Simulation summary

With GGA-PBEsol, we obtain for Tl3ClBr2 [P-6m2] (sheared by +2.25% between the [0001] and [1-100] axes) a strain energy of 0.687 meV/atom and a shearing stress (τ) of 0.291 GPa. With GGA-PBE, we obtain for Ba2FeNbO6 [Amm2] (spins ferromagnetic) a V/N of 14 Å^3/atom. As measured, MnKPO4 (P-1) has a = 5.481, b = 8.627, c = 8.886 Å (single crystal, 295 K, single-crystal X-ray diffraction, on the paper's own axes). With PBE+U, we obtain for MnKPO4 [P-1] an a of 5.572 Å, a lattice parameter b of 8.766 Å and a c-axis length of 9.110 Å. With DFT-LDA, we obtain for Fe2PtNi [Cmmm] (-3% uniaxial strain along [001]) a magnetic moment of 1.5 μB per atom. With PET-OMAD-S (machine-learned potential), we obtain for CdHgSTe [P3m1] (uniaxially strained by +1.5% along [11-20]) a strain energy of 0.686 meV/atom and a stress along the uniaxial loading direction (positive for tension) of 0.518 GPa. In the lab, unstrained NbLiO3 (ferroelectric, R3c) shows an optical gap of 3.78 eV (direct, optical absorption). Calculations on ferroelectric NbLiO3 (-1.5% biaxial strain parallel to (10-10), zero out-of-plane strain) with HSE06@PBE yield a computed band-gap energy of 5.5 eV. Calculations on BaSr2Hf3O9 [P-3m1] with HSE yield a computed band-gap energy of 5.2 eV. With GGA-PBE, we obtain for Al2Sc2BN5 [R3m] an effective mass of electrons of 1.78 m_e.